Calculated properties

MoNb3Ta in P-1, #2, vanadium at the tantalum position, site fraction 1/6 by DFT-HSE06 => energy of substitution 0.34 eV
Ga2AgSc2 in C2/m, #12 by DFT-r2SCAN => calculated energy band gap 0.00 eV
ZrMgN2(001) slab in Pnma, #62, 11.1 Å thick film by r2SCAN+D3(BJ)-ATM => IP 3.73 eV
SrHI (strontium hydride iodide), selenium at the iodine position in a sheet, site fraction 1/8 by DFT-HSE06 (remark: doubtful) => CBM depth below vacuum 5.44 eV
AuNb3 in Pm-3n, #223, vanadium at the niobium position, site fraction 1/24 by r2SCAN+D3(BJ)-ATM => density of states within about 0.4 eV of the Fermi energy 1.084 states/eV per atom, degree of spin polarisation around EF 5.57 %, total magnetization of the cell 6.223 μB, maximum site-projected spin moment 1.548 μB
Sn2Rh in I4/mcm, #140 by rev-vdW-DF2 => density of states within about 0.2 eV of the Fermi energy 0.403 states/eV per atom
TiPtPdAu in I-4m2 by DFT-PBEsol => elastic modulus C13 176.1 GPa, elastic modulus C33 316.9 GPa, elastic modulus C44 114.3 GPa, ν (Hill average) 0.323, vL (polycrystal) 4.737 km s⁻¹, vt (polycrystal) 2.424 km s⁻¹
SnGe in P63/mmc, (10-10) surface, 11.2 Å film, hydrogen-capped by HSEsol (remark: doubtful: this k-mesh is coarse for a metal) => IP 4.69 eV
NbAs2 (niobium diarsenide) in C2/m, #12, bismuth at the arsenic position (8-fold site), site fraction 1/24 by CAM-B3LYP+SOC => calculated largest gap near EF 0.347 eV, calculated HOMO-LUMO energy gap ΔEHL 0.347 eV [observed: undoped NbAs2 (C2/m): band gap 0 eV (a metal, no gap)]
SnCdAg2S2Se2 in P1, #1 by PET-OMAD-S (machine-learned potential) => elastic Debye temperature θD 179.1 K
In2GaAl3As6 in P31m, Ge substituting for Al, 1 in 9 by DFT-r2SCAN => lattice constant a 7.135 Å, unit cell dimension c 6.742 Å, mean dopant-site bond length (CN = 4) 2.556 Å, atomic volume change ΔΩ/Ω0 0.788 %
WTi2(110) slab in I4/mmm, #139, 9.0 Å thick film by v2-sregTM => density of states within about 0.2 eV of the Fermi energy 1.481 states/eV per atom